DFT results

HSE06 run on IrAsTe (P21/c), (100) surface, 12.4 Å film finished: calculated smallest direct gap = 1.155 eV
HISS run on Cd₃Hg₂S₄Se(100) surface (#119), 4.2 Å film finished: calculated smallest direct gap = 2.622 eV
GW (G₀W₀@r²SCAN) run on BaMgAsF(100) surface (#129), 8.7 Å film finished: calculated smallest direct gap = 2.827 eV
LDA run on MgZn₄Se₄Te (#44) finished: calculated smallest direct gap = 1.069 eV
N12-SX run on HfTe₅ (#8), two-dimensional structure, 2 layers finished: calculated smallest direct gap = 0.857 eV; vs experimental value: bulk HfTe5 (Cmcm): band gap = 0.03 eV (single crystal, 185 K, ARPES)
HISS run on BaCaPb(101) surface (#129), 13.3 Å film (remark: doubtful: the gap is so narrow that the bands may be crossed or inverted) finished: calculated smallest direct gap = 0.223 eV
HSE06 run on BeZn₃Se₄(112̄0) surface (#160), 9.7 Å film finished: calculated smallest direct gap = 3.095 eV
PBEsol run on BeHgZnTe3 (Imm2), (010) surface, 8.5 Å film finished: calculated smallest direct gap = 1.274 eV
HISS run on CoVO₄(001) surface (#12), 11.8 Å film finished: calculated smallest direct gap = 3.402 eV
HISS run on Sr₂Bi₂O₂S₃(010) surface (#12), 4.0 Å film finished: calculated smallest direct gap = 4.014 eV
HSEsol run on Y₂CI₂ (#166), two-dimensional structure, 2 layers finished: calculated smallest direct gap = 1.553 eV
HSE06 run on RuSeTe(001) surface (#14), 12.3 Å film finished: calculated smallest direct gap = 1.506 eV